Calculated properties

vdW-DF2 run on CaF4Mg [P4/mmm], Sc_{Ca}, substitution level 1/4 (remark: doubtful: it includes the strain energy of another functional's geometry) finished: substitution energy = 2.02 eV
PBE run on CuPt-ordered In0.5Ga0.5Sb finished: ΔH_f = -0.12 eV/atom
MACE-MPA-0+D3(BJ) (machine-learned potential) run on ordered Mg0.5Zn0.5O [P3m1], Va_{Zn}^{0}, referenced to the elemental phases, 36 atoms per supercell, biaxial ε_∥ = -1% in (0001) finished: defect formation enthalpy ΔH_f = 4.41 eV
PBEsol run on SrAgNiAs2 [I-4m2], (100) surface, 6.4 Å film finished: computed E_g = 0.00 eV
PBE run on Al3PAs2 [I-4m2], (100) surface, 6.0 Å film finished: ionization energy = 5.42 eV
HSE06@PBE run on β-ClCs, (001)-oriented surface, film thickness 10.3 Å finished: electron affinity = 0.89 eV
SevenNet-0 (machine-learned potential) run on La2YLuO6 [P3m1] finished: ΔH_f = -3.49 eV/atom
HSE06@PBE run on AsGa, (110)-oriented surface, film thickness 4.0 Å finished: computed smallest direct gap = 2.475 eV [experiment: bulk AsGa (F-43m): band gap 1.43 eV (bulk)]
r2SCAN run on LaCuOS [P4/nmm] finished: computed smallest direct gap = 1.965 eV [experiment: band gap 3.1 eV]
r2SCAN run on TiSi2-type Ge2Ti finished: V/N = 15.8 Å³ per atom [experiment: volume 15.97 Å³/atom (diffraction)]
PET-OMat-S (machine-learned potential) run on zinc-blende AlN, (110)-oriented surface, film thickness 9.3 Å finished: γ_surf = 2.28 J/m²
SCAN run on CaO7SnTa2 [Imma] finished: electron effective mass m* = 0.79 m_0
PBE run on CdZnSe2 [P3m1], (11-20) surface, 4.2 Å film finished: mean nearest-neighbor separation = 2.455 Å, slab thickness d between the centres of the outermost atoms = 2.719 Å, minimum interatomic distance = 2.403 Å
PBE run on BaPtSb [P-6m2], (11-20)-oriented surface, film thickness 11.5 Å finished: density of states within about 0.2 eV of the Fermi energy = 0.676 states/eV per atom
PET-OMAD-S (machine-learned potential) run on Mg4TeS3 [Pm-3m] finished: polycrystalline transverse sound velocity = 3.586 km/s, Debye temperature from elastic constants = 437.7 K
r2SCAN run on ordered GeS0.5Se0.5 [P21/m], atomically thin sheet, 1L finished: computed smallest direct gap = 1.595 eV [experiment: bulk GeS0.5Se0.5 (alloy, Pnma): smallest direct gap 1.38 eV (polarised absorption and photoreflectance)]
LDA run on Fe3NiAu4 [P2/m] finished: V/N = 13.8 Å³ per atom
PBEsol run on CoFePt2 [Pmmm], (110)-oriented surface, film thickness 8.7 Å finished: magnetic moment = 1.39 μ_B/atom
PET-OMAD-S (machine-learned potential) run on ordered AlSb0.5As0.5 [Pmc21] finished: Hill shear modulus = 30.33 GPa, VRH Young's modulus = 77.43 GPa, ω_max(Γ) of the simulation cell = 342.9 cm-1, polycrystalline Poisson's ratio ν (Hill average) = 0.276, empirically predicted hardness H_V = 4.580 GPa, polycrystalline longitudinal elastic wave velocity v_l = 4.937 km/s
revPBE+D3(BJ) run on CdCl2 [R-3m] finished: V/N = 24.6 Å³ per atom [experiment: volume 24.94 Å³/atom (diffraction)]
PBE run on ordered CdSnAs0.5P1.5 [C2], In_{Cd}, substitution level 1/8 finished: computed highest occupied to lowest unoccupied eigenvalue gap = 0.000 eV
PBEsol run on corundum-type In2O3 [R-3c], (0001)-oriented surface, film thickness 9.7 Å finished: mean nearest-neighbor separation = 2.075 Å, slab thickness d between the centres of the outermost atoms = 7.353 Å, minimum interatomic distance = 1.985 Å
PBEsol run on GeO3Ti, Sb_{Ge} in a sheet, with 25% antimony finished: total magnetization of the cell = 1 μ_B, highest spin magnetic moment among all atomic sites = 0.259 μ_B
PBE run on ordered Hf0.8Zr0.2C [R-3m], W_{Hf} (site 1 of 2), with 25% tungsten finished: a = 3.250 Å, c lattice constant = 39.85 Å, average of the 6 shortest interatomic distances from the doping site = 2.227 Å, relative change in volume per atom = -3.970 %
PBEsol run on HfZr2N3 [C2/m], (100) surface, 6.9 Å film (remark: doubtful: it includes the strain energy of another functional's geometry) finished: γ_surf = 1.76 J/m²
PET-OMat-S (machine-learned potential) run on EuIn2Bi2 [P-3m1], (10-10) surface, 4.6 Å film finished: γ_surf = 0.49 J/m²
HSE06@PBE run on CsI2Tl [P-3m1] finished: computed E_g = 3.57 eV
r2SCAN run on SnMgTiTe4 [R3m] (remark: doubtful: it includes the strain energy of another functional's geometry) finished: ΔH_f = -0.56 eV/atom
LDA run on ordered In0.25Ga0.75Te0.25Se0.75 [P3m1] finished: computed largest energy gap near the Fermi level = 0.216 eV, computed highest occupied to lowest unoccupied eigenvalue gap = 0.216 eV
r2SCAN run on KMo3Se3 [P63/m], S_{Se}, substitution level 1/12 finished: substitution energy = -0.26 eV
PBE run on Al2Cd, (100)-oriented film, ≈7-Å-thick layer, film plane {110} in the underlying cubic frame, outermost Cd exchanged for Zn finished: density of states within about 0.2 eV of the Fermi energy = 0.410 states/eV per atom
r2SCAN run on ordered Zr3Co2Ge0.5Si2.5 [Cm], Sc_{Zr} (site 6 of 6), with 8.33% scandium finished: density of states within about 0.4 eV of the Fermi energy = 0.659 states/eV per atom